Simulation summary

With r2SCAN+D3(BJ), we obtain for Zr₃S₃Se₂Te (R3, #146) an electron effective mass m* of 0.63 mₑ.
With DFT (PBEsol), we obtain for Ti₂Pd₂Zn₂InAl (P4̄m2, #115) a formation enthalpy of -0.45 eV per atom.
Calculations on InGaAs2 (P3m1) with r2SCAN meta-GGA (remark: without LO-TO splitting) yield a highest phonon wavenumber at q = 0 (without LO–TO splitting) of 247 cm^-1.
Calculations on AgYZn₄ (P6/mmm, #191) with HSE06 hybrid DFT yield a theoretical energy band gap of 0.00 eV.
Calculations on Ti₂TaS₅Se (P3m1, #156) (at 3 GPa) with r2SCAN+D3(BJ) yield a mean density of states in a window of roughly ±0.2 eV centred on E_F of 0.304 states/eV per atom.
Calculations on Au₃AgCu₂ (P4/mmm, #123) with MACE-MPA-0 (machine-learned potential) yield a bulk modulus B_0 of 120 GPa.
With DFT-LDA, we obtain for omega-phase Ti (uniaxial strain ∥ [0001]: -1.5%) a volume per atom of 15.8 Å3/atom. Measurements on unstrained Ti (P63/mmc) find a volume of 17.66 Å³/atom (diffraction).
Calculations on SnGe7C4 (P3m1) (+0.5% uniaxial strain along [11-20]) with MS-B86bl yield a mean density of states in a window of roughly ±0.4 eV centred on E_F of 0.144 states/eV per atom.
With r2SCAN meta-GGA, we obtain for TlGeP (P3m1) a formation enthalpy of 0.12 eV per atom.
Calculations on YInSc₂Te₂ (P4mm, #99) (under biaxial strain of +0.8% in the (001) plane) with r2SCAN meta-GGA (remark: without LO-TO splitting) yield a highest phonon wavenumber at q = 0 (without LO–TO splitting) of 256 cm^-1.
With HSE06+D3, we obtain for bcc TeF₆ (Im3̄m, #229) (remark: doubtful: two programs disagree under rev-vdW-DF2) a theoretical energy band gap of 7.41 eV.
With r2SCAN meta-GGA, we obtain for CrC₄ (P4/mnc, #128) a formation enthalpy of 0.79 eV per atom.
With r2SCAN meta-GGA, we obtain for LiCa₂PO (P4/mmm, #123) a hole effective mass (harmonic mean over directions) of 0.235 mₑ.
With rSCAN, we obtain for CrB₂ (R3̄m, #166) a theoretical energy band gap of 0.00 eV. Experiment gives CrB2 (P6/mmm) a band gap of 0 eV (a metal, no gap).
Calculations on Cu₂Ag₅ (C2/m, #12) with DFT (PBEsol) yield a bulk modulus B_0 of 129 GPa.
Calculations on EuAg₅ (F4̄3m, #216) with PBEsol+U yield a volume per atom of 19.7 Å3/atom. Experimentally, EuAg5 (P6/mmm) has a volume of 21.17 Å³/atom (diffraction).
With r2SCAN meta-GGA, we obtain for ScHfCu₄ (P4/mmm, #123) a mean density of states in a window of roughly ±0.2 eV centred on E_F of 0.384 states/eV per atom, a direction-averaged Drude plasma frequency of 3.635 eV, a ħω_p,ab of 4.219 eV, a direction-averaged ρλ of 17.96 10⁻¹⁶ Ω m² and a product of resistivity and electron mean free path in the ab plane of 13.04 10⁻¹⁶ Ω m².
With non-SCC DFTB (tight binding), we obtain for coesite (SiO₂) (C2/c, #15) (under biaxial strain of -1% in the (010) plane) a volume per atom of 10.9 Å3/atom. In the lab, unstrained SiO2 (C2/c) shows a volume of 11.38 Å³/atom (diffraction).
Calculations on BeZnSn2N4 (I-4) with PET-MAD-S 1.6+D3(BJ) (machine-learned potential) yield a formation enthalpy of -0.33 eV per atom.
With WC, we obtain for Zr₂PdSi₂ (P4/mbm, #127) a mean density of states in a window of roughly ±0.2 eV centred on E_F of 0.409 states/eV per atom.
Calculations on ZnTlAs₃O₆ (R3, #146) with HSE06 hybrid DFT (remark: without LO-TO splitting) yield a highest phonon wavenumber at q = 0 (without LO–TO splitting) of 832 cm^-1.
With DFT (PBEsol), we obtain for Na₂HgO₂ (I4/mmm, #139) a theoretical direct gap E_g,dir of 1.816 eV.
With DFT (PBEsol), we obtain for NaScTe₂ (P3̄m1, #164) (remark: without LO-TO splitting) a highest phonon wavenumber at q = 0 (without LO–TO splitting) of 257 cm^-1.
Calculations on MgHgBeS₃ (Imm2, #44) with PET-OMAD-S (machine-learned potential) (remark: without LO-TO splitting) yield a highest phonon wavenumber at q = 0 (without LO–TO splitting) of 530 cm^-1.